DFT results

Pt5InPb (P4/mmm)
functional: PET-OMat-S (machine-learned potential)
bulk modulus: 149 GPa

NiAs-type scandium monotelluride (P63/mmc), (0001) biaxial strain, ε = +1%
functional: PET-OMat-S (machine-learned potential)
lowest optical phonon at the zone centre (negative if imaginary): 113.8 cm⁻¹

Sc2AlN3 (Immm), (001) biaxial strain, ε = +0.5%
functional: DFT-PBEsol
remark: doubtful
electron effective mass: 0.30 electron masses

Fe3Ni5 (Pmm2), (001) biaxial strain, ε = -0.5%
functional: DFT-PBE
magnetic moment: 1.36 μB per atom

Al2NP (P-6m2)
functional: PET-MAD-S 1.6+D3(BJ) (machine-learned potential)
lowest optical phonon at the zone centre (negative if imaginary): -318.6 cm⁻¹

Li4Cu2Mn3F18 (C2)
functional: PBE+U
largest spin moment on one atom: 3.830 μB

AgNi (P4/mmm)
functional: DFT-r2SCAN
magnetic moment: 0.20 μB per atom

HfCoNiSi2 (I-4m2), (100) biaxial strain, ε = -0.75%
functional: PET-OMat-S (machine-learned potential)
volume: 13.3 Å³ per atom

In3GaTe4 (I422)
functional: PET-MAD-S 1.6 (machine-learned potential)
remark: without LO-TO splitting
highest zone-center phonon: 184 cm⁻¹

NiAs-type manganese monotelluride, (0001) biaxial strain, ε = -3%
functional: SevenNet-l3i5 (machine-learned potential)
remark: doubtful: it relaxed to a cell whose proportions differ from the given one's by over 8%
energy relative to the unstrained cell: 10.79 meV/atom
mean in-plane stress, positive in tension: -2.255 GPa

In2GaAlN4 (P3m1), +0.8% biaxial strain in the (0001) plane
functional: MACE-MPA-0 (machine-learned potential)
energy relative to the unstrained cell: 1.281 meV/atom
mean in-plane stress, positive in tension: 1.895 GPa

AuCrS2 (R-3m)
functional: DFT-PBE
hole mass (harmonic mean over directions): 0.453 m_e
largest spin moment on one atom: 2.752 μB

ScYAl2O6 (P-3m1), +1.6% biaxial strain in (11-20), no Poisson relaxation
functional: DFT (LDA)
hole mass (harmonic mean over directions): 1.164 m_e

W3VS7Se (P3m1)
functional: DFT-PBEsol
magnetic moment: 0.03 μB per atom

Na2MgGeO4 (Pmm2), on the lattice of Na2CdGeO4
functional: r2SCAN0
theoretical band gap: 2.46 eV

CrPtS4 (P2/m), (100) biaxial strain, ε = +3%
functional: DFT-r2SCAN
magnetic moment: 0.44 μB per atom

rock-salt LaS (Fm-3m)
functional: DFT-PBEsol
formation energy: -2.24 eV per atom
observed: formation enthalpy = -109 kcal/mol (298 K)

SnSiO4 (Cmmm), (010) biaxial strain, ε = -0.75%
functional: PW91
energy relative to the unstrained cell: 2.489 meV/atom
mean in-plane stress, positive in tension: -5.215 GPa

FeBiCl (Pmn21)
functional: DFT (LDA)
magnetic moment: 0.89 μB per atom

GeSi2O6 (C222), keeping the SnSi2O6 lattice
functional: DFT-HSE06
theoretical smallest direct gap: 5.460 eV

Sc3In2N5 (I4/mmm), (001) biaxial strain, ε = -1%
functional: DFT-PBEsol
lowest optical phonon at the zone centre (negative if imaginary): 102.7 cm⁻¹

Sc2Ge2S5 (P-3m1)
functional: DFT-HSE06
theoretical smallest direct gap: 1.364 eV

BaNiO3-type barium zirconium selenide
functional: SevenNet-0 (machine-learned potential)
formation energy: -1.62 eV per atom

W3Co2Ni (P-3m1)
functional: DFT (LDA)
volume: 12.7 Å³ per atom

CsGaS2-mC16 (C2/c), (001) biaxial strain, ε = +1.2%
functional: RPBE
volume: 37.0 Å³ per atom
observed: unstrained CsGaS2 (C2/c): volume = 30.83 Å³/atom (diffraction)

NiClI (R3m), at 4 GPa
functional: PBE+D3(BJ)
volume: 21.3 Å³ per atom

GeTi3O8 (Pmmm)
functional: revPBE
hole mass (harmonic mean over directions): 2.060 m_e

Na5LiS6 (Amm2)
functional: DFT-PBE
electron effective mass: 0.34 electron masses

Pt3PdGe2Si2 (Pm), -1.6% strain applied along the [100] axis
functional: DFT-r2SCAN
density of states within about 0.2 eV of the Fermi level: 0.235 states/eV per atom
energy relative to the unstrained cell: 2.162 meV/atom
uniaxial stress, positive in tension: -2.850 GPa

MoSi2C3 (Imm2), -1.5% strain applied along the [100] axis
functional: MACE-MPA-0 (machine-learned potential)
volume: 11.4 Å³ per atom

Ru2Pd3Si10 (I4/mmm)
functional: SCAN
remark: doubtful: it includes the strain energy of another functional's geometry
formation energy: -0.28 eV per atom

FeCo2Pt3Ni2 (P4mm)
functional: DFT-r2SCAN
remark: doubtful: it includes the strain energy of another functional's geometry
formation energy: -0.11 eV per atom